Computed values

At the PBEsol0 level, Ca at the Sn position in ilmenite cadmium metastannate (1 out of 8) shows a calculated widest band gap in the vicinity of the Fermi level of 1.919 eV, a calculated energy gap between occupied and unoccupied states of 0.901 eV, a net spin magnetic moment per cell of 2 μ_B and a largest local magnetic moment (spin contribution) of 0.291 μ_B. Experiment gives undoped CdSnO3 (ilmenite, R-3) a band gap of 3.07 eV.
According to GGA-PBEsol, potassium niobate (KNbO$_{3}$) (No. 148) has an enthalpy of formation of -2.60 eV per atom. Experiment gives KNbO3 (orthorhombic perovskite, Amm2) a formation enthalpy of -1336 kJ/mol, or -2.769 eV/atom (powder, 298 K, oxide melt solution calorimetry with thermochemical cycle).
According to OFR2, MgAlInSnO$_{6}$ (No. 146) has an enthalpy of formation of -2.26 eV per atom.
At the r²SCAN level, TiVAs (No. 129) shows a density of states within about 0.2 eV of the Fermi energy of 0.744 states/eV per atom.